Computed values

Q: What does LDA (VWN) give for a freestanding sheet of VAsBr [P3m1, #156] (1 layer)?
A: The magnetic moment is 0.28 μB/atom.

Task: estimate the SevenNet-l3i5+D3(BJ) (machine-learned potential) result for In5GaSb3As3 [Cm, #8].
Answer: volume 30.6 Å³/atom

Task: estimate the DFT-PBEsol result for Li substituting for Ge in GeSb2Te4 [R-3m] (1 in 4).
Answer: substitution energy -1.05 eV

Q: What does DFT-HSE06 give for Bi3AsSb4Se6Te6 [Pm] (remark: doubtful: it includes the strain energy of another functional's geometry)?
A: The energy of mixing from Bi2Sb2Se3Te3 and As2Sb2Se3Te3 in the Cm structure is 8.327 meV/atom.

Task: estimate the DFT-PBEsol result for an iron-for-manganese substitution (Fe_Mn) in perovskite RbMnF3 (1 in 8).
Answer: net spin moment of the cell 1 μB and largest spin moment on one atom 4.376 μB

Task: estimate the PET-OMAD-S (machine-learned potential) result for NaAg2SbS4 [I-42m, #121].
Answer: bulk modulus 39 GPa

Task: estimate the PBE+D3(BJ) result for a bismuth-for-silicon substitution (Bi_Si) in CrSiTe3 [R-3, #148] (1 in 6).
Answer: substitution energy 0.49 eV

Experimentally, GaSe (phase not stated) has an electron affinity of 3.35 eV.
Q: What does DFT (LDA) give for a freestanding sheet of delta-GaSe [P6_3mc, #186] (3 layers)?
A: The electron affinity is 4.51 eV.

When Al (Fm-3m) is measured, the mean surface energy is 1.14 J/m² (in ultra high vacuum or helium).
Q: What does RPBE give for the (001) surface plane of Al (6.1 Å film)?
A: The surface energy is 0.89 J/m2.

Q: What does DFT-PBE give for a neutral vacant phosphorus site (Va_P) in SrCuP [P6_3/mmc, #194] (24-atom cell)?
A: The density of states within about 0.4 eV of the Fermi level is 0.253 states/eV per atom.

Q: What does DFT-PBEsol give for a freestanding sheet of Sn3Ge3H2 (with Cl for the outermost H)?
A: The mean distance to the nearest neighbour is 2.413 Å, the height between the outermost atoms is 13.82 Å and the distance from a replaced site to the nearest atom of the rest of the film is 2.194 Å.

Q: What does DFT (LDA) give for a bismuth-for-selenium substitution (Bi_Se) (site 3 of 3) in In3GaTeSe3 [P3m1, #156] (1 in 12) (remark: doubtful: it includes the strain energy of another functional's geometry)?
A: The substitution energy is 1.87 eV.

Q: What does DFT-r2SCAN give for a neutral aluminum antisite on the arsenic site (Al_As) in Ga2AlAsSb2 [P3m1, #156] (24-atom cell, from the pure elements) (remark: doubtful)?
A: The formation energy is 2.28 eV.

Q: What does DFT-PBEsol give for the (10-10) surface plane of hexagonal Laves phase HfAl2 (9.1 Å film)?
A: The work function is 3.96 eV.

Q: What does DFT-PBE give for an iron-for-molybdenum substitution (Fe_Mo) in a sheet of MoSe2 (25% Fe)?
A: The electron affinity is 4.66 eV.

Task: estimate the DFT-r2SCAN result for neutral fluorine in an interstitial position (F_i) in Sn3Ge5 [R3m, #160] (32-atom cell).
Answer: density of states within about 0.4 eV of the Fermi level 0.102 states/eV per atom

Task: estimate the optB88-vdW result for the (11-20) surface plane of WC-type NbN (10.2 Å film).
Answer: density of states within about 0.2 eV of the Fermi level 0.454 states/eV per atom

Measurements on BN (hexagonal (h-BN), P63/mmc) find a smallest direct gap of 6.45 eV (film, doped, 300 K, photocurrent excitation spectroscopy).
Q: What does rev-vdW-DF2 give for a freestanding sheet of BN [Fmm2, #42] (5 layers) (remark: doubtful)?
A: The theoretical smallest direct gap is 3.998 eV.

Task: estimate the optB88-vdW result for a neutral Hf vacancy (site 1 of 4) in HfSSe [P3m1] (36-atom cell, from the pure elements) (remark: doubtful: it includes the strain energy of another functional's geometry).
Answer: formation energy 7.69 eV

Q: What does DFT-r2SCAN give for the (100) surface plane of LaSH [P4/nmm, #129] (12.2 Å film)?
A: The ionization potential is 4.01 eV.

Q: What does PET-OMat-S (machine-learned potential) give for a neutral sulfur interstitial (S_i) in Janus PtSSe [P3m1, #156] (27-atom cell, from the pure elements) (remark: doubtful: it includes the strain energy of another functional's geometry)?
A: The formation energy is 3.40 eV.

Task: estimate the DFT-PBE result for Ga substituting for Co in RuCo2NiSi8 [P4/mmm] (1 in 4).
Answer: density of states within about 0.4 eV of the Fermi level 0.273 states/eV per atom

Task: estimate the PET-OMat-S+D3(BJ) (machine-learned potential) result for a neutral Cu interstitial in W3MoSe8 [P-6m2] (36-atom cell, from the pure elements).
Answer: formation energy 1.74 eV

Task: estimate the DFT-PBEsol result for a neutral Si-on-Ru antisite in LaRu2Si2 [I4/mmm] (25-atom cell).
Answer: mean outward shift of the defect site's first shell of neighbours 0.105 Å and largest shift of a host atom 0.122 Å

Task: estimate the DFT-PBE result for ZrTaC2 [P4/mmm].
Answer: density of states within about 0.4 eV of the Fermi level 0.263 states/eV per atom

Task: estimate the PET-MAD-S 1.6 (machine-learned potential) result for InGa3P2Sb2 [Fmm2, #42].
Answer: longitudinal speed of sound in a polycrystal 4.480 km/s, transverse speed of sound in a polycrystal 2.560 km/s and elastic Debye temperature 287.1 K

Q: What does DFT-HSE06 give for In2GaPAs2 [P3m1, #156]?
A: The theoretical widest gap near the Fermi level is 0.294 eV and the theoretical gap between filled and empty levels is 0.294 eV.

Q: What does DFT-r2SCAN give for a neutral arsenic antisite on the indium site (As_In) in CuPt-type InGaAs2 (28-atom cell)?
A: The mean outward shift of the defect site's first shell of neighbours is -0.019 Å and the largest shift of a host atom is 0.103 Å.

Experiment gives Y2Pd2Pb (P4/mbm) a volume of 21.95 Å³/atom (diffraction).
Task: estimate the PET-OMAD-S (machine-learned potential) result for Y2Pd2Pb [P4/mbm, #127].
Answer: volume 21.8 Å³/atom

Task: estimate the PW91 result for the (10-10) surface of Tl2As2TiS6 [P-3] (5.7 Å film).
Answer: electron affinity 3.90 eV

Task: estimate the DFT-PBEsol result for a neutral Al-on-In antisite (next to 4 Al, 4 In and 4 Zr) in Zr2In3Al3 [P-4m2] (32-atom cell).
Answer: density of states within about 0.4 eV of the Fermi level 0.486 states/eV per atom

Task: estimate the HSEsol result for In2GaAsP2 [Cc, #9].
Answer: theoretical smallest direct gap 1.230 eV